Simulation summary

GaInSe2 in P-3m1, (0001) plane strained biaxially by +2.4% by PET-OMAD-S+D3(BJ) (machine-learned potential) -> strain energy 8.131 meV/atom, average in-plane normal stress (+ tensile, − compressive) 2.084 GPa
Rb2AgSbCl6 in Fm-3m by PET-MAD-S 1.6 (machine-learned potential) -> mean atomic volume 30.0 Å³/atom
δ2-molybdenum mononitride by GGA-PBE -> crystallographic density D_x 9.059 g cm⁻³, ⟨d_NN⟩ 2.179 Å, cell parameter a 2.861 Å, c 5.687 Å, average of the 6 shortest interatomic distances from the Mo site 2.179 Å [measured: MoN (hexagonal): density 9.2 g/cm³ (298 K)]
HgAuPd2 in Fm-3m by SevenNet-l3i5 (machine-learned potential) -> mean atomic volume 17.5 Å³/atom
Zn5MgS6 in P3m1 by GGA-PBEsol -> ΔH_f -0.91 eV/atom
RuBi2ScO6 in R3 by GGA-PBEsol (remark: doubtful: it includes the strain energy of another functional's geometry) -> ΔH_f -1.66 eV/atom
NbTaAs2 in Imm2 by DFT-LDA (remark: without LO-TO splitting) -> highest Γ-point phonon frequency 279 cm-1
Zr3Hf3C4 in P3m1 by r2SCAN meta-GGA -> mean density of states in a window of roughly ±0.2 eV centred on E_F 0.215 states/eV per atom
D019 GaTi3, under uniaxial strain of -1.5% in the [11-20] direction by r2SCAN meta-GGA -> strain energy 1.453 meV/atom, uniaxial normal stress (compression negative) -2.100 GPa
LiCuB2C2 in P-3m1 by SevenNet-l3i5 (machine-learned potential) -> mean atomic volume 7.7 Å³/atom
AlGaInSb3 in Cm, 57% unlike-species pairs, Cm ordering by r2SCAN meta-GGA -> mean atomic volume 31.1 Å³/atom
VTaS5 in Pm by GGA-PBEsol -> magnetic moment per atom 0.03 Bohr magnetons per atom
MnCaO2 in I41/amd by GGA-PBE -> cell parameter a 6.545 Å, c 9.288 Å, crystallographic density D_x 4.241 g cm⁻³, ⟨d_NN⟩ 2.290 Å
LuDyFe4 in F-43m by GGA-PBEsol -> ΔH_f -0.12 eV/atom
Zn5CoO6 in P3m1, (0001) plane strained biaxially by -1% by rigid-ion Morse (force field) -> mean atomic volume 11.6 Å³/atom
Hf4S5TeSe2 in Cm by r2SCAN meta-GGA -> hole eff. mass (directional harmonic avg.) 0.420 m₀
3C-silicon carbide, (001) plane strained biaxially by -3% by PBE+D3 -> mean atomic volume 10.0 Å³/atom [measured: unstrained SiC (F-43m): volume 10.35 Å³/atom (diffraction)]
monoclinic AlGaO3 in C2/m by GGA-PBEsol -> shortest Ga nearest-neighbour distance 1.939 Å, distance from gallium to the furthest atom in its first coordination sphere 2.069 Å
As4SeS in Pc by DFT-LDA -> mean density of states in a window of roughly ±0.4 eV centred on E_F 0.379 states/eV per atom
Al2PAs in R3m, +0.5% biaxial strain in the (0001) plane by SevenNet-l3i5 (machine-learned potential) -> mean atomic volume 22.2 Å³/atom
AuPd6Mg in P4/mmm, +4.5% equibiaxial strain in (110), other strain components zero by EAM (force field) -> strain energy 55.22 meV/atom, average in-plane normal stress (+ tensile, − compressive) 10.98 GPa
ZnGeNAs in P3m1, under 2.5 GPa by PBE+D3 -> mean density of states in a window of roughly ±0.2 eV centred on E_F 0.504 states/eV per atom
ScY2LaO6 in Cm by GGA-PBE -> crystallographic density D_x 5.350 g cm⁻³, ⟨d_NN⟩ 2.199 Å, cell parameter a 13.45 Å, lattice parameter b 3.491 Å, c 6.715 Å, angle between the a and c axes of the conventional cell 115.7 degrees
BiI in Pm-3m by SCAN -> mean magnitude of the group velocity on the Fermi surface 8.068 10⁵ m/s